Computed values

HSE06 run on CSi4 in #44 finished: theoretical band-gap energy = 0.00 eV [expt.: Si0.8C0.2 (alloy, amorphous): band gap 2.0 eV (film, plasma-deposited from SiH4 and C2H4)]
r2SCAN+rVV10 run on Ta4BN in #119 finished: theoretical band-gap energy = 0.00 eV
HSE06 run on Ta2WMo in #225 finished: theoretical band-gap energy = 0.00 eV
rSCAN run on Nb2PtAu in P4/mmm, on the lattice of Nb2PtNi finished: theoretical band-gap energy = 0.00 eV
LDA run on YScAuAg in #99 finished: theoretical band-gap energy = 0.00 eV
DD-r2SCANH run on NaAgC2 in #123 finished: theoretical band-gap energy = 2.97 eV
PBEsol run on CuV2O6 in P-1, +1% uniaxial strain along [001] finished: theoretical band-gap energy = 0.54 eV
HSEsol+SOC run on La4Zn3Ga in #166 finished: theoretical band-gap energy = 0.00 eV
HSE06 run on Sn4GeSi3 in #160 (remark: doubtful) finished: theoretical band-gap energy = 0.29 eV
HSE06 run on RuPtO4 in #65, (001) biaxial strain, ε = -1.2% (remark: doubtful: the run may have ended in a false, metastable or unconverged electronic or spin state) finished: theoretical band-gap energy = 0.00 eV
LAK run on CrNi2 in #71, keeping the MoNi2 lattice finished: theoretical band-gap energy = 0.00 eV
HSE06 run on Cs2SnBr4I2 in #139 finished: theoretical band-gap energy = 1.74 eV [expt.: Cs2SnBr4I2 (alloy, Fm-3m): band gap 1.63 eV (film, from diffuse reflectance spectra)]
HSE03 run on ZrTiZn2Si4 in #99, keeping the ZrTiCu2Si4 lattice finished: theoretical band-gap energy = 0.00 eV
HSE06 run on Y5Co4Cu in #123 finished: theoretical band-gap energy = 0.00 eV
r2SCAN+D3(BJ)+SOC run on pyrochlore Lu2Ti2O7, pressure: 6 GPa finished: theoretical band-gap energy = 3.06 eV
HSEsol run on β-HgS, -1% strain applied along the [001] axis finished: theoretical band-gap energy = 0.31 eV [expt.: HgS (F-43m): optical gap 0.54 eV (film, absorption edge from transmission and reflection)]
optB86b-vdW run on H2HgNCl in #51, -0.5% strain applied along the [010] axis finished: theoretical band-gap energy = 2.54 eV
HISS run on Mg3Zr4Al in #123 finished: theoretical band-gap energy = 0.00 eV
LDA run on Sr2AgAl in #225 finished: theoretical band-gap energy = 0.00 eV
rev-vdW-DF2 run on Cd2Al in P-62m finished: theoretical band-gap energy = 0.00 eV
HSE12+SOC run on GeSb2Te4 in R3m finished: theoretical band-gap energy = 0.00 eV
HSE06 run on AgZr2Sn in #139 finished: theoretical band-gap energy = 0.00 eV
r2SCAN+SOC run on tetragonal perovskite SrRuO3 in #140, (110) biaxial strain, ε = -1% finished: theoretical band-gap energy = 0.00 eV [expt.: unstrained SrRuO3 (phase not stated): band gap 0 eV (metallic, no gap)]
evGW0@r2SCAN run on GaAlSeS in P3m1, -3% biaxial strain in the (0001) plane, other dimensions held finished: theoretical band-gap energy = 2.34 eV
BEEF-vdW run on ZnAg3Zr4Bi4 in #107 finished: theoretical band-gap energy = 0.00 eV
SOGGA run on Ga2SbN2As in #156, keeping the Ga2AlN2As lattice finished: theoretical band-gap energy = 0.00 eV
OFR2 run on Rb2TaSI5 in #107, keeping the Rb2TaSBr5 lattice finished: theoretical band-gap energy = 0.45 eV
HSE06 run on Y2VSbO8 in I-4m2, on the lattice of Y2VAsO8 finished: theoretical band-gap energy = 5.35 eV
HSE06 run on InAl2P2As in #44 finished: theoretical band-gap energy = 1.92 eV
HSE06 run on MgZr3 in I4/mmm, -1.5% biaxial strain in the (001) plane finished: theoretical band-gap energy = 0.00 eV
LDA run on massicot (PbO), (100) biaxial strain, ε = +0.5% finished: theoretical band-gap energy = 1.89 eV [expt.: unstrained PbO (massicot (β), Pbcm): band gap 2.8 eV (approximate value)]
DSH run on Ga3AlP3As in Amm2 finished: theoretical band-gap energy = 2.15 eV